YCr2SiP in I4mm by r²SCAN+rVV10 (remark: not the ground state) => mean atomic volume 16.0 Å3/atom
strontium hafnium selenide in P$\bar{1}$, #2 by PET-MAD-S 1.6 (machine-learned potential) => mean atomic volume 28.2 Å3/atom
LiHfRhSi in F-43m by SCAN => mean atomic volume 14.1 Å3/atom
MoRhTa$_2$ in P4/mmm, #123 by r²SCAN+rVV10 => mean atomic volume 16.1 Å3/atom
La2ScSbTe6 in Cm by MACE-MPA-0+D3(BJ) (machine-learned potential) => mean atomic volume 34.5 Å3/atom
AgIn$_2$LaZn in I4mm, #107 by SevenNet-0 (machine-learned potential) => mean atomic volume 24.1 Å3/atom
CaH$_4$Mg$_3$P$_4$ in P2, #3 by PBEsol => mean atomic volume 17.1 Å3/atom
ClI$_2$Sc in C2/m, #12 by r²SCAN+D3(BJ) => mean atomic volume 35.8 Å3/atom
barium yttrium tantalate in C2/m, #12 by r2SCAN => mean atomic volume 15.1 Å3/atom
Ta4NbWC3 in P3m1 by r²SCAN+SOC => mean atomic volume 13.6 Å3/atom
hafnium monoboride in Cmcm, #63 by HSE06 => mean atomic volume 12.9 Å3/atom
In3AlP3Sb in Pmm2, +2% biaxial strain in the (100) plane by PBEsol => mean atomic volume 26.8 Å3/atom
CuMgP in P$\bar{6}$2m, #189 by PBEsol => mean atomic volume 14.4 Å3/atom
titanium disulfide in P4$_2$/mnm, #136, at p = 6 GPa by PBEsol => mean atomic volume 17.9 Å3/atom; vs expt.: TiS2 (C2/m) at ambient pressure: volume 39.12 Å³/atom (diffraction)
K2TlPO4 in I-42m by AM05 => mean atomic volume 18.1 Å3/atom
NaBaLaBr6 in P3 by MACE-MPA-0 (machine-learned potential) => mean atomic volume 31.3 Å3/atom